Task: estimate the PBEsol result for ZrTiCo₂Ge₂ (Cm).
Answer: average volume per atom 14 A^3/atom

Task: estimate the PBEsol result for PdNiSn₄ (P4/mmm).
Answer: average volume per atom 21 A^3/atom

Q: What does PET-OMAD-S (machine-learned potential) give for MgZn5S2Se4 (Cm)?
A: The average volume per atom is 22 A^3/atom.

Q: What does PET-MAD-S 1.6 (machine-learned potential) give for ordered In₀.₅Al₀.₅P (I-42d)?
A: The average volume per atom is 23 A^3/atom.

Task: estimate the PET-OMat-S (machine-learned potential) result for Mg2TiAu3 (P4/mmm).
Answer: average volume per atom 18 A^3/atom

Task: estimate the PET-OMAD-S (machine-learned potential) result for Ag₂HfS₂Te (C2/m).
Answer: average volume per atom 25 A^3/atom

Q: What does r2SCAN give for MoB (Pnma)?
A: The average volume per atom is 10 A^3/atom.
Measurements on MoB (I41/amd) find a volume of 10.23 Å³/atom (diffraction).

Task: estimate the r2SCAN result for CoIrSb₂O₈ (P-1).
Answer: average volume per atom 11 A^3/atom

Q: What does r2SCAN give for Cu4AlInS6 (Cm)?
A: The average volume per atom is 19 A^3/atom.

Task: estimate the r2SCAN result for Sr4Ir4Ga2SiGe (I4mm).
Answer: average volume per atom 23 A^3/atom

Task: estimate the rVV10 result for TiMnS4 (P2/m).
Answer: average volume per atom 19 A^3/atom

Q: What does MACE-MPA-0 (machine-learned potential) give for Rb4K2AsP (C2/m)?
A: The average volume per atom is 40 A^3/atom.

Task: estimate the optB88-vdW result for TlSe-type In₀.₅Ga₀.₅Te (I4/mcm).
Answer: average volume per atom 31 A^3/atom

Q: What does r²SCAN+D4 give for Ba₂AuN (R3m)?
A: The average volume per atom is 28 A^3/atom.

Q: What does PBEsol give for KNaGe₂As₂ (P3m1)?
A: The average volume per atom is 25 A^3/atom.

Q: What does PET-OMat-S+D3(BJ) (machine-learned potential) give for hafnium tetrachloride (P2/c)?
A: The average volume per atom is 27 A^3/atom.
In the lab, it shows a volume of 27.35 Å³/atom (diffraction).

Task: estimate the PBEsol result for Hf₂WTiC₄ (R3m).
Answer: average volume per atom 11 A^3/atom

Q: What does PET-OMat-S (machine-learned potential) give for Rh3Co2Al5 (P2/m)?
A: The average volume per atom is 13 A^3/atom.

Task: estimate the HSE06 result for HfMoZr₄N₆ (Pm).
Answer: average volume per atom 11 A^3/atom

Q: What does PBEsol give for defect wurtzite HC₂N₃?
A: The average volume per atom is 6 A^3/atom.

Q: What does rMS-RPBEl give for ScAg3AsPO8 (Cm)?
A: The average volume per atom is 14 A^3/atom.

Q: What does PET-MAD-S 1.6 (machine-learned potential) give for Ca₂LaAlN (Cmmm)?
A: The average volume per atom is 24 A^3/atom.

Task: estimate the EAM (force field) result for Fe3Ni (Immm).
Answer: average volume per atom 11 A^3/atom

Q: What does MACE-MPA-0 (machine-learned potential) give for Rb2K2OBr2 (I4/mmm)?
A: The average volume per atom is 34 A^3/atom.

Q: What does PBEsol give for Sc₂BiSe (C2/m)?
A: The average volume per atom is 23 A^3/atom.

Task: estimate the vdW-DF3-opt2 result for NaIrS2 (P-3m1).
Answer: average volume per atom 18 A^3/atom

Q: What does PBEsol give for U4N4ICl3 (I4mm)?
A: The average volume per atom is 20 A^3/atom.

Task: estimate the r²SCAN+D3(BJ) result for Ga8Te5Se3 (Pm).
Answer: average volume per atom 28 A^3/atom

Q: What does r2SCAN give for CeIr₂Sn₂ (P4/nmm) (remark: doubtful)?
A: The average volume per atom is 22 A^3/atom.
Measurements on CeIr2Sn2 (P4/nmm) find a volume of 20.33 Å³/atom (diffraction).

Task: estimate the PBEsol result for Sc₃Zr₃MnBiSb (P-6) (remark: doubtful: it relaxed to a cell whose proportions differ from the given one's by over 8%).
Answer: average volume per atom 22 A^3/atom

Task: estimate the PBEsol result for ZrRhAs (F-43m).
Answer: average volume per atom 18 A^3/atom

Q: What does r2SCAN give for RhCu₅ (C2/m)?
A: The average volume per atom is 12 A^3/atom.